1. rutile O2Ti (100) surface [#136], 9.2 Å film: GGA-PBE ionization potential 7.68 eV; vs experiment: O2Ti (P42/mnm): ionisation energy 8 eV ((110) face)
2. rhombohedral Al4C3 [R-3m], (11-20) surface, 8.3 Å film: HSE06+D3(BJ) ionization potential 5.22 eV
3. Pb5S4Se (100) surface [#71], 8.6 Å film: AM05 ionization potential 4.62 eV
4. Zn2PI [P3m1], (11-20) surface, 6.1 Å film: HSE06@PBE ionization potential 6.12 eV
5. Cl3IN4Zr4, 2D form: r2SCAN+D3(BJ)-ATM (remark: doubtful) ionization potential 6.83 eV
6. ZnSiN2 [P3m1], (11-20) surface, 7.6 Å film: HSE06@PBE ionization potential 6.19 eV
7. AlBiS3 [#156], 2D form, 3 layers: r2SCAN+D4 (remark: doubtful) ionization potential 3.39 eV
8. SiSn (100) surface [#51], 8.3 Å film, hydrogen-capped: HSE06 ionization potential 4.88 eV
9. KS2Sb (001) surface [#15], 5.9 Å film: PBE+D3(BJ) ionization potential 4.96 eV
10. MoSe4W [#12], 2D form, 2 layers: optB88-vdW ionization potential 5.26 eV
11. SeZn, film with its surfaces parallel to the (110) planes, about 8 Å thick, with Te for the outermost Se: revTPSS ionization potential 5.05 eV
12. altaite (PbTe), (001) face, 19.7 Å film: HSE06 ionization potential 5.05 eV; vs experiment: PbTe (Fm-3m): ionisation energy 5 eV (photoemission threshold)
13. CaCl2-type Br2Ca (001) surface, 8.6 Å film: GGA-PBEsol ionization potential 6.81 eV
14. Sb4Se3Te3 (010) surface [#12], 4.2 Å film: GGA-PBEsol ionization potential 5.07 eV
15. SnSb2Se2Te2 [R3m], sheet, 1 layer: rVV10 (remark: doubtful) ionization potential 5.27 eV
16. O4SiSn (100) surface [#31], 4.4 Å film: PBE+D3(BJ) ionization potential 6.70 eV
17. SSeSr2 (110) surface [#123], 12.4 Å film: r²SCAN ionization potential 4.77 eV
18. gamma-O2Te (010) surface [#19], 5.1 Å film: GGA-PBE ionization potential 5.91 eV
19. α-SeSn, 2D form, 3 layers: rVV10 ionization potential 4.56 eV; vs experiment: SeSn (orthorhombic (GeS-type, Pnma)): ionisation energy 4.92 eV ((100) face, XPS secondary cut-off)
20. LiNbO3-type LiO3Ta (11-20) surface, 10.3 Å film: GGA-PBE ionization potential 6.81 eV
21. HfZrO4 [Pc], (010) surface, 10.1 Å film: GGA-PBEsol ionization potential 7.10 eV
22. MgO2Zn (110) surface [#123], 8.5 Å film: PBE+D4 ionization potential 4.47 eV
23. hexagonal GaS, 2D form, 2 layers: LDA ionization potential 5.92 eV; vs experiment: GaS (P63/mmc): ionisation energy 6.5 eV
24. GaAl4As5 [Cm], (010) surface, 6.0 Å film: GGA-PBEsol ionization potential 5.31 eV